With DFT (LDA), we obtain for MgCdZn2O4 (Pm) a ΔEf of -1.9 eV/atom.

Calculations on NbAsI (P3m1) with DFT (LDA) yield a ΔEf of -0.4 eV/atom.

Calculations on ordered GeS0.5Se0.5 (R-3m) with DFT-PBEsol yield a ΔEf of -0.2 eV/atom.

With MACE-MPA-0 (machine-learned potential), we obtain for Mg5Cd2O7 (R-3m) a ΔEf of -2.3 eV/atom.

With SevenNet-l3i5 (machine-learned potential), we obtain for Sc2AlGaN4 (Pm) a ΔEf of -1.3 eV/atom.

With DFT-PBEsol, we obtain for CaMg4La (F-43m) a ΔEf of -0.1 eV/atom.

Calculations on LuGaAl2O6 (Cm) with DFT-PBEsol yield a ΔEf of -2.9 eV/atom.

With DFT-PBEsol, we obtain for MoIr (Pm-3m) a ΔEf of 0.3 eV/atom.

Calculations on In2CdF4 (I4/mmm) with DFT-PBEsol yield a ΔEf of -1.8 eV/atom.

With SevenNet-l3i5 (machine-learned potential), we obtain for ordered Mg0.5Zn0.5Se (R3m) a ΔEf of -1.0 eV/atom.

In the lab, GeO2 (phase not stated) shows a formation enthalpy of -580 kJ/mol (298 K). Calculations on beta-quartz GeO2 with DFT-PBE yield a ΔEf of -1.4 eV/atom.

With DFT-r2SCAN, we obtain for PrLiOS (P4/nmm) (remark: doubtful: it includes the strain energy of another functional's geometry) a ΔEf of -2.7 eV/atom.

With revTPSS, we obtain for ScTaO4 (Cmc21) (remark: doubtful: it includes the strain energy of another functional's geometry) a ΔEf of -3.0 eV/atom.

With rev-vdW-DF2, we obtain for MnCoP (P-62m) (remark: doubtful: it includes the strain energy of another functional's geometry) a ΔEf of -0.6 eV/atom.

Calculations on WTiO4 (Pnc2) with DFT-r2SCAN (remark: doubtful: it includes the strain energy of another functional's geometry) yield a ΔEf of -2.6 eV/atom.

Experiment gives Ta2O5 (β) a formation enthalpy of -489 kcal/mol (powder, 298.15 K, combustion bomb calorimetry). Calculations on Ta2O5 (Pmmn) with DFT (LDA) yield a ΔEf of -3.3 eV/atom.

Calculations on IrPt2NiSi4 (Pm) with MACE-MPA-0 (machine-learned potential) yield a ΔEf of -0.6 eV/atom.

Calculations on CdHg2Te3 (C2) with AM05 (remark: doubtful: it includes the strain energy of another functional's geometry) yield a ΔEf of -0.2 eV/atom.

With DFT-r2SCAN, we obtain for filled skutterudite CeFe4P12 (remark: doubtful: it includes the strain energy of another functional's geometry) a ΔEf of -0.6 eV/atom.

Calculations on Sn3MoSe4Te4 (P3m1) with rev-vdW-DF2 yield a ΔEf of -0.1 eV/atom.

Calculations on Ni4ZnAl3 (P4/mmm) with DFT-PBEsol yield a ΔEf of -0.6 eV/atom.

Calculations on Cd3ZnS3Se (Imm2) with DFT (LDA) (remark: doubtful: it includes the strain energy of another functional's geometry) yield a ΔEf of -0.7 eV/atom.

With DFT-PBEsol, we obtain for TlGa3AlP5 (R3m) a ΔEf of -0.3 eV/atom.

Calculations on ScGa2AlO6 (P-6m2) with MACE-MPA-0 (machine-learned potential) yield a ΔEf of -2.5 eV/atom.

With DFT-PBEsol, we obtain for MgZn2Se3 (P3m1) a ΔEf of -0.8 eV/atom.

With DFT (LDA), we obtain for Li2TaNbO6 (R3) (remark: doubtful: it includes the strain energy of another functional's geometry) a ΔEf of -3.0 eV/atom.

With DFT-PBE, we obtain for Sc4AlInN6 (C2/m) (remark: doubtful: it includes the strain energy of another functional's geometry) a ΔEf of -1.3 eV/atom.

With DFT-PBEsol, we obtain for CdIn2GeO6 (P-6m2) a ΔEf of -1.4 eV/atom.

Calculations on TaSi2C3 (I-4m2) with DFT-PBEsol yield a ΔEf of 0.1 eV/atom.

As measured, LiNbO3 (R3c) has a formation enthalpy of -1342 kJ/mol (rhombohedral, powder, 298 K, oxide melt solution calorimetry with thermochemical cycle). With DFT-PBE, we obtain for ferroelectric LiNbO3 (R3c) (started as Cc) a ΔEf of -2.6 eV/atom.

With SevenNet-l3i5 (machine-learned potential), we obtain for Pd3Pt3Si2 (Pmmm) a ΔEf of -0.4 eV/atom.

When MgO (Fm-3m) is measured, the formation enthalpy is -603 kJ/mol (from combustion enthalpy of the element). With DFT-r2SCAN, we obtain for h-BN-type MgO a ΔEf of -2.9 eV/atom.